Calculated properties

## ScCu2GaO4 (space group P-3m1), +3% biaxial strain in the (0001) plane
PBEsol+U results
calculated lowest direct bandgap: 1.504 eV

## InBN$_{2}$ (space group P3m1, No. 156), under 4 GPa pressure
GW (G0W0@PBE) results
calculated lowest direct bandgap: 1.562 eV

## WMoO$_{6}$, two-dimensional (2D) nanosheet
DFT-HSE06 results
calculated lowest direct bandgap: 1.889 eV

## BaIn2SbP (space group P63mc)
HSE06+D3(BJ) results
remark: doubtful: the step to a band edge, which was taken from another method's bands, may not hold here
calculated lowest direct bandgap: 0.361 eV

## CsLiSO (space group P3m1, No. 156)
DFT-PBE results
calculated lowest direct bandgap: 1.027 eV

## Pb$_{2}$ZrTiO$_{6}$ (PZT 50/50) (space group R3m, No. 160), under biaxial strain of +1.6% in the (0001) plane
DFT-PBE results
calculated lowest direct bandgap: 2.689 eV

## RbHClF (space group Ima2, No. 46), lattice fixed to that of CsHClF
DFT-HSE06 results
calculated lowest direct bandgap: 6.207 eV

## In$_{2}$PAs (space group Pmn2$_{1}$, No. 31)
DFT-HSE06 results
calculated lowest direct bandgap: 0.641 eV

## MgSnO3 (space group Pm-3m)
GW (G0W0@PBE) results
calculated lowest direct bandgap: 3.203 eV

## PbO (lead(II) oxide) (space group P4/nmm, No. 129), lattice fixed to that of SnO
DFT (LDA) results
calculated lowest direct bandgap: 1.567 eV
lab value: unstrained PbO (P4/nmm): smallest direct gap = 2.84 eV (300 K, optical absorption)

## HfZrO$_{4}$ (HZO) (space group P$\bar{4}$m2, No. 115)
B3LYP results
calculated lowest direct bandgap: 6.278 eV

## rock-salt strontium oxide, ε_[001] = +2%, uniaxial
HSE06@PBE results
calculated lowest direct bandgap: 5.043 eV
lab value: SrO (Fm-3m): smallest direct gap = 5.79 eV (at X, at an unstated temperature, by optical measurements, on a single crystal)

## MgPbO$_{2}$, two-dimensional (2D) nanosheet, biaxial in-plane strain ε = +1.5%
PBE0@PBE results
calculated lowest direct bandgap: 5.069 eV

## Pb$_{2}$SnTiO$_{6}$ (space group Imm2, No. 44)
DFT-HSE06 results
calculated lowest direct bandgap: 3.854 eV

## SnGeSe$_{2}$ (space group Pmc2$_{1}$, No. 26), ε_[100] = +1%, uniaxial
HSE06@PBE results
calculated lowest direct bandgap: 1.136 eV

## Cd$_{2}$HgF$_{6}$ (space group P$\bar{3}$m1, No. 164)
PBE0@PBE results
calculated lowest direct bandgap: 4.730 eV